Computed values

PbSi4C2Ge3 [R3m], -1.2% biaxial strain in the (0001) plane / rev-vdW-DF2 / volume per atom: 17.2 Å3/atom
Pb2Ti2P3F3 [Pmmm], -4.5% biaxial strain in the (001) plane / SevenNet-0 (machine-learned potential) / volume per atom: 16.6 Å3/atom
delafossite ScCuO2 [R-3m] / DFT (r2SCAN) / volume per atom: 12.8 Å3/atom; vs lab value: volume 12.75 Å³/atom (diffraction)
wurtzite GaP [P63mc] / DFT-PBE / volume per atom: 21.3 Å3/atom; vs lab value: GaP (F-43m): volume 20.24 Å³/atom (diffraction)
trigonal Ge2Ga2Te5 [P-3m1] / rev-vdW-DF2 / volume per atom: 27.3 Å3/atom
CdSnSiGeO7 [P1], +2.4% uniaxial strain along [010] / DFT-PBEsol / volume per atom: 12.6 Å3/atom
monoclinic In2Ga5As2Sb5 [Cm], -0.5% (100) biaxial strain / PET-OMat-S (machine-learned potential) / volume per atom: 29.6 Å3/atom
rhombohedral AlGaCO [R3m] / RPBE / volume per atom: 13.1 Å3/atom
tetragonal ordered GeS0.2Te0.8 [I4/mmm], P = 1.5 GPa / DFT-PBE / volume per atom: 25.1 Å3/atom
hexagonal TaInS2 [P-6m2] / DFT-PBEsol / volume per atom: 20.2 Å3/atom
CrNbS2O10 [P4], +2% uniaxial strain along [100] / SevenNet-0 (machine-learned potential) (remark: doubtful: the cells may differ in a second way, such as a distortion that only some of them made, so their differences needn't come from the stated change) / volume per atom: 12.3 Å3/atom
rhombohedral RhCo4Ni2 [R3m], +3% (0001) biaxial strain / PET-OMat-S (machine-learned potential) / volume per atom: 11.9 Å3/atom
Co3NiSi4 [R3] / DFT-PBEsol / volume per atom: 10.7 Å3/atom
tetragonal ordered In0.5Ga0.5Te [P4/ncc] / rev-vdW-DF2 / volume per atom: 30.0 Å3/atom
cubic BaBrI [F-43m] / DFT-PBEsol / volume per atom: 41.7 Å3/atom
tetragonal Ge2HfSnO6 [P4/mmm] / DFT-PBE / volume per atom: 13.6 Å3/atom
hexagonal InTe [P63/mmc] / MACE-MPA-0+D3(BJ) (machine-learned potential) / volume per atom: 35.3 Å3/atom; vs lab value: InTe (Fm-3m): volume 29.22 Å³/atom (diffraction)
rhombohedral HfTa2Nb2C5 [R-3m], -4.5% (0001) biaxial strain / PET-MAD-S 1.6 (machine-learned potential) / volume per atom: 10.8 Å3/atom
cubic Eu2PtAu [Fm-3m], +1.2% (001) biaxial strain / DFT-PBEsol / volume per atom: 23.1 Å3/atom
DyVCr11 [Imm2] / DFT-PBE / volume per atom: 13.2 Å3/atom
trigonal ordered In0.5Ga0.5O [P3m1] / DFT-PBE / volume per atom: 17.7 Å3/atom
rhombohedral B4AlNAs4 [R3m] / SevenNet-0 (machine-learned potential) / volume per atom: 13.4 Å3/atom
tetragonal KLaSn2O6 [P4/mmm], -1.5% uniaxial deformation along [001] / SevenNet-l3i5+D3(BJ) (machine-learned potential) / volume per atom: 13.5 Å3/atom
zinc blende GaSb / DFT (LDA) / volume per atom: 27.8 Å3/atom